Computed values

Within PET-MAD-S 1.6 (machine-learned potential), Al2GaAs3 (Imm2, no. 44) is found to have a volume of 22.9 Å³ per atom.
Within PBEsol, scandium aluminate (Pm-3m, no. 221) is found to have a volume of 9.5 Å³ per atom. Measurements on ScAlO3 (Pnma) find a volume of 9.30 Å³/atom (diffraction).
Within PET-OMat-S (machine-learned potential), K5CuSb2 (R-3m) (-2.4% biaxial strain in the (0001) plane) is found to have a volume of 35.3 Å³ per atom.
TaAl2 (P6/mmm) was studied in PET-OMAD-S (machine-learned potential), where its volume equals 15.9 Å³ per atom.
CSiO4 (F222, no. 22) was studied in SevenNet-0+D3(BJ) (machine-learned potential), where its volume equals 10.6 Å³ per atom.
Within CHGNet 0.3.0 (machine-learned potential), Ir3V (I4/mmm, no. 139) is found to have a volume of 14.1 Å³ per atom. Experiment gives Ir3V (Pm-3m) a volume of 13.85 Å³/atom (diffraction).
GaAlSe3 (C2/m) was studied in MACE-MPA-0+D3(BJ) (machine-learned potential), where its volume equals 22.1 Å³ per atom.
body-centered cubic molybdenum was studied in PBEsol, where its volume equals 15.3 Å³ per atom. As measured, it has a volume of 15.58 Å³/atom (diffraction).
niobium nitride (I41md, no. 109) was studied in PBE, where its volume equals 10.9 Å³ per atom. In experiments on NbN (Fm-3m), the volume is 10.47 Å³/atom (diffraction).
Within GFN1-xTB (tight binding), NiCo3Si4 (R3, no. 146) (-3% (0001) biaxial strain) is found to have a volume of 11.5 Å³ per atom.
antifluorite rubidium selenide (at p = 4 GPa) was studied in LDA, where its volume equals 33.7 Å³ per atom. In experiments on Rb2Se (Fm-3m) at ambient pressure, the volume is 42.97 Å³/atom (diffraction).
Within PBE+U, V4Ni3SrO12 (P-1, no. 2) is found to have a volume of 10.4 Å³ per atom.